Calculations on Rb$_2$PdOSe (Imm2) with r2SCAN meta-GGA yield a formation energy per atom of -1.01 eV/atom. Calculations on Sc$_3$Ti$_3$Ru$_2$Al$_4$ (I4/mmm) with HSE06 hybrid DFT yield a mean density of states in a window of roughly ±0.4 eV centred on E$_F$ of 0.530 states/eV per atom. Calculations on K$_2$RbNbO$_4$ (I$\bar{4}$) with MACE-MPA-0 (machine-learned potential) yield a polycrystalline shear modulus in the Voigt-Reuss-Hill approximation of 9.68 GPa, a Young's modulus (Voigt–Reuss–Hill average) of 26.20 GPa, a c$_{11}$ of 40.76 GPa, a c$_{12}$ of 21.16 GPa, a c$_{13}$ of 25.36 GPa and a c$_{33}$ of 41.91 GPa. Calculations on InSiS$_3$ (C2/m) with MACE-MPA-0+D3(BJ) (machine-learned potential) yield a bulk elastic modulus of 38 GPa. With optB88-vdW, we obtain for IF (iodine monofluoride) (Cmcm) (remark: doubtful: it relaxed to a cell whose proportions differ from the given one's by over 8%) an average volume per atom of 28.4 Å³/atom. With r2SCAN+D3(BJ)-ATM+SOC, we obtain for In$_3$PAsSb (Imm2) an average volume per atom of 29.3 Å³/atom. Calculations on Sc3RuAg2 (P4/mmm) with vdW-DF3-opt2 yield an average volume per atom of 18.4 Å³/atom. Calculations on Fr3CsPt2H4 (Amm2) with DFT (PBEsol) (remark: without LO-TO splitting) yield a top zone-centre optical mode of 1976 1/cm. With SevenNet-0 (machine-learned potential), we obtain for Zn5S2SeTe2 (Cm) (-2% biaxial strain in the (001) plane) (remark: without LO-TO splitting) a top zone-centre optical mode of 257 1/cm. Calculations on ScTiMo$_4$ (F$\bar{4}$3m) with r2SCAN meta-GGA yield a density of 7.579 g/cc, a mean nearest-neighbour (NN) spacing of 2.794 Å, a lattice constant a of 7.475 Å and an average distance from the Ti site to its 16 nearest neighbors of 3.134 Å. With HSE06 hybrid DFT, we obtain for NbCuSe$_2$ (P6$_3$mc) a formation energy per atom of -0.77 eV/atom. With PET-OMAD-S (machine-learned potential), we obtain for Cd$_3$SnSeTe$_3$ (P4/mmm) a c$_{44}$ of 16.73 GPa, a polycrystalline Poisson's ratio ν (Hill average) of 0.305, a polycrystalline longitudinal sound velocity of 3.417 km/s, a v$_t$ (polycrystal) of 1.810 km/s and a Debye temperature (elastic) of 201.2 K. Calculations on BaSr (P-6m2) with BLYP yield an average volume per atom of 54.7 Å³/atom. Calculations on VTi2SiC4 (P3m1) (-1.5% uniaxial strain along [11-20]) with HSE06 hybrid DFT yield an average volume per atom of 11.7 Å³/atom. With r2SCAN+D3(BJ), we obtain for ScO$_2$ (scandium dioxide) (P$\bar{1}$) (+2% uniaxial strain along [001]) a mean density of states in a window of roughly ±0.2 eV centred on E$_F$ of 0.306 states/eV per atom, an energy relative to the unstrained structure of 1.875 meV per atom and a uniaxial tensile stress (negative in compression) of 2.804 GPa. Calculations on B2 PdAl with DFT-LDA yield an average volume per atom of 13.8 Å³/atom. Calculations on Ca$_3$MgO (Pm$\bar{3}$m) (on the lattice of Ba3MgO) with r2SCAN meta-GGA yield a mean density of states in a window of roughly ±0.2 eV centred on E$_F$ of 0.516 states/eV per atom. Calculations on CaIn4O8Sr (F-43m) (on the lattice of SrCaSc4O8) with r2SCAN meta-GGA yield a static dielectric constant of 8.5. With vdW-DF3-opt1, we obtain for NbCdCl4 (C2/m) an average volume per atom of 24.9 Å³/atom. With HSE06 hybrid DFT, we obtain for VNbC$_2$ (I4$_1$/amd) a mean density of states in a window of roughly ±0.2 eV centred on E$_F$ of 0.398 states/eV per atom. With DFT (PBEsol), we obtain for Ga$_3$B$_4$Sb$_7$ (R3m) (remark: without LO-TO splitting) a top zone-centre optical mode of 567 1/cm. Calculations on LaAgCdP$_2$ (P3m1) with DFT (PBEsol) yield an average electron effective mass of 0.34 mₑ. With r2SCAN+D3(BJ), we obtain for TaVPt6 (Cmmm) (+2.4% biaxial strain in the (001) plane) an average volume per atom of 15.5 Å³/atom. With DFT (PBEsol), we obtain for AuCNS (R3m) an average volume per atom of 20.6 Å³/atom. Calculations on Sr$_2$Au$_3$Ge (R$\bar{3}$m) (+1.5% biaxial strain in the (0001) plane, other dimensions held) with HSE06 hybrid DFT (remark: without LO-TO splitting) yield a top zone-centre optical mode of 133 1/cm. Calculations on RuAuZn2 (Fm-3m) with DFT (PBEsol) yield a lowest q = 0 optical phonon frequency ν$_{opt}$ (minus sign if imaginary) of 143.9 1/cm, an e-ph coupling constant of 0.094 and a 300 K electron mean free path of 26.20 nm. With r2SCAN meta-GGA, we obtain for LiO (lithium peroxide) (P$\bar{6}$m2) (at 4 GPa) an average volume per atom of 7.8 Å³/atom. Measurements on LiO (P63/mmc) at ambient pressure find a volume of 8.47 Å³/atom (diffraction). Calculations on Cs2AgBiCl6 double perovskite (Fm-3m) (-1.6% biaxial strain in the (001) plane) with r2SCAN meta-GGA (remark: without LO-TO splitting) yield a top zone-centre optical mode of 286 1/cm. As measured, unstrained Cs2AgBiCl6 (Fm-3m) has a highest zone-centre phonon of 280 cm⁻¹ (single crystal, Raman spectroscopy at 532 nm). Calculations on In$_2$S$_2$Te (I4$_1$md) with PET-MAD-S 1.6 (machine-learned potential) yield a bulk elastic modulus of 19 GPa. Calculations on ScHfCu2 (I4/mmm) with HSE06 hybrid DFT yield a mean density of states in a window of roughly ±0.2 eV centred on E$_F$ of 0.603 states/eV per atom and an avg. Fermi velocity v$_F$ of 4.663 10⁵ m/s. Calculations on Au10CoNi (I4/mmm) with AM05 (remark: not the ground state) yield a theoretical electronic band gap of 0.00 eV. Calculations on MgAgO$_2$ (Cmmm) with HSE06 hybrid DFT (remark: doubtful: it includes the strain energy of another functional's geometry) yield a formation energy per atom of -1.19 eV/atom.